With DFT (PBE), we obtain for monoclinic niobium titanium oxide NbTi3O8 [C2/m, #12] an a of 9.413 angstrom, a lattice parameter b of 5.985 angstrom, a c of 4.706 angstrom, a D_calc of 4.566 g/cc, a mean nearest-neighbour (NN) spacing of 1.985 angstrom and a conventional unit-cell parameter β of 90.49 deg.
With DFT (PBEsol), we obtain for orthorhombic ruthenium palladium cobalt silicide RuPd2Co3Si3 [Amm2, #38] (under +2.25% shear between [001] and [100]) a magnetic moment per atom of 0.23 μB/atom.
With PET-MAD-S 1.6 (machine-learned potential), we obtain for trigonal Ge6Si5Zr [P3m1, #156] a softest optical mode frequency at q = 0 (negative if unstable) of -33.86 1/cm.
With DFT (PBE), we obtain for Ge3ZrO8 [P-4m2] (remark: doubtful) a directionally averaged hole effective mass (harmonic mean) of 1.982 mₑ.
With DFT (PBE), we obtain for tetragonal strontium hafnium zirconium oxide Sr2HfZrO6 [I4/m, #87] (biaxial ε∥ = -1%, (001) plane) a cell volume per atom of 13.8 A^3/atom.
With DFT-LDA, we obtain for trigonal yttrium aluminum nitride Y3AlN4 [P3m1, #156] a me* of 0.33 mₑ.
With MACE-MPA-0 (machine-learned potential), we obtain for cubic Ti-Ta-Ru-Cu compound TiTaRuCu [F-43m, #216] (under 4 GPa) a softest optical mode frequency at q = 0 (negative if unstable) of 110.8 1/cm.
Calculations on a 2D form of molybdenum selenide MoSe2 (-2.4% in-plane uniaxial strain perpendicular to the shortest lattice vector) with DFT (PBEsol) yield an E_strain of 6.893 meV/atom and a uniaxial stress as force per unit width (positive for tension) of -2.918 N/m.
With SCAN, we obtain for WRe7 [Pmmm] a DOS near EF (about ±0.2 eV) of 0.688 states/eV per atom.
Calculations on rhombohedral MoS2 with DFT-LDA yield a cell volume per atom of 16.8 A^3/atom. Experimentally, it has a volume of 17.61 Å³/atom (diffraction).
Calculations on trigonal Al4S2SeTe [P3m1, #156] (biaxial ε∥ = +1.5%, (0001) plane) with r2SCAN+D3(BJ) yield an E_strain of 4.100 meV/atom and an average of the two in-plane principal stresses (tension taken as positive) of 1.772 GPa.
Calculations on orthorhombic AsInPSb [Pmm2, #25] (biaxial ε∥ = +0.75%, (010) plane) with PET-OMAD-S (machine-learned potential) yield a cell volume per atom of 22.5 A^3/atom.
With PET-MAD-S 1.6 (machine-learned potential), we obtain for hexagonal Br2ClTl3 [P-6m2, #187] (biaxially strained by +2.4% in the (0001) plane, cell otherwise fixed) an E_strain of 4.478 meV/atom and an average of the two in-plane principal stresses (tension taken as positive) of 0.793 GPa.
Calculations on orthorhombic GeO3Si [Amm2, #38] with r2SCAN meta-GGA (remark: doubtful) yield a directionally averaged hole effective mass (harmonic mean) of 1.367 mₑ.
With MACE-MPA-0 (machine-learned potential), we obtain for rhombohedral AlCr2SbSe6 [R3, #146] a shear modulus (VRH average) of 24.02 GPa, a VRH Young's modulus of 60.84 GPa, an elastic constant C11 of 82.43 GPa, an elastic constant C12 of 27.62 GPa, an elastic constant C13 of 24.51 GPa and an elastic constant C33 of 73.71 GPa.
With MS2, we obtain for CrFeHgZn [P4mm] (remark: not the ground state) a magnetic moment per atom of 1.40 μB/atom.